Computed values

We ran rigid-ion Morse (force field) on GeO₂ (No. 136) (in the unit cell of TiO₂) and found that its bulk modulus is 156 GPa. In experiments on unstrained GeO2 (rutile, P42/mnm), the bulk modulus is 265 GPa (single crystal, isothermal, K' assumed 4, diamond anvil cell XRD).
We ran PBEsol on Ti5CN4 (R-3m) (-2% biaxial strain in the (11-20) plane) and found that its computed band gap is 0.0 eV.
When AuBi₃ (No. 221) is calculated with SevenNet-0 (machine-learned potential), the volume is 28 Å³/atom.
When thortveitite-type Y₂Si₂O₇ (biaxially strained by -1.5% in the (001) plane) is calculated with PBEsol, the lattice constant a is 6.755 Å, the lattice constant b is 8.831 Å, the lattice constant c is 4.812 Å, the density is 4.083 g/cm³, the mean distance to the nearest neighbour is 1.740 Å and the shortest distance from Si to its first shell of neighbours is 1.628 Å. In experiments on Y2Si2O7 (C2/m), a = 6.9, b = 8.98, c = 4.72 Å (on the paper's own axes). In experiments on unstrained Y2Si2O7 (β, C2/m), the density is 4.02 g/cm³ (theoretical (X-ray) density).
We ran PBE+D3(BJ) on AlPO4 (I-4) and found that its bulk modulus is 23 GPa. When AlPO4 (berlinite, P3121) is measured, the bulk modulus is 29.3 GPa (single crystal, 298 K, adiabatic).
We ran PBE on WC (No. 186) and found that its volume is 13 Å³/atom. Experimentally, WC (P-6m2) has a volume of 10.38 Å³/atom (diffraction).
When ScSbSeTe₂ (No. 8) is calculated with PBE+D3(BJ), the density is 6.254 g/cm³, the mean distance to the nearest neighbour is 2.876 Å, the lattice constant a is 13.84 Å, the lattice constant b is 3.900 Å, the lattice constant c is 9.872 Å and the β of the conventional cell is 93.14 °.
We ran GFN1-xTB (tight binding) on InAlPAs (P3m1) (+1% biaxial strain in the (0001) plane, other dimensions held) and found that its lowest optical phonon at the zone centre (negative if imaginary) is 25.34 cm⁻¹.
We ran PBE on CuNiMn₄O₈ (No. 216) and found that its density of states within about 0.4 eV of the Fermi level is 0.537 states/eV per atom, its spin polarisation near the Fermi level is -37.35 % and its largest spin moment on one atom is 2.584 μB.
We ran PBE+D3(BJ) on Mo2S3Se (P3m1) (-1% uniaxial strain along [1-100]) and found that its computed smallest direct gap is 1.376 eV.
When ilmenite-type MnNiO₃ (+1.6% equibiaxial strain in (0001), other strain components zero) is calculated with PBE+rVV10L+U, the magnetic moment is 0.2 μB/atom. Experimentally, unstrained MnNiO3 (R-3) has a saturation moment per atom of 0.088 μB (298 K, room temperature, not ground state).
We ran PBE on Sn (No. 206) and found that its density is 5.973 g/cm³, its mean distance to the nearest neighbour is 2.878 Å, its lattice constant a is 8.083 Å and its mean distance from the Sn site to its 4 nearest neighbours is 2.896 Å. Experiment gives Sn (white tin (β, body-centred tetragonal), I41/amd) a density of 7.3 g/cm³.
We ran PBEsol on Li₂FeCoO₄ (No. 10) and found that its volume is 8 Å³/atom.
When Hf₃S₄Se₂ (No. 8) is calculated with PBE (remark: doubtful), the electron effective mass is 0.52 m_e.
We ran MACE-MPA-0+D3(BJ) (machine-learned potential) on ScAlN₂ (No. 141) and found that its energy relative to the R-3m structure is 58.72 meV/atom.
When TaSSe (No. 164) (P-3m1 chemical order, 25% hetero-pairs) is calculated with r2SCAN (remark: doubtful), the density of states within about 0.4 eV of the Fermi level is 0.612 states/eV per atom.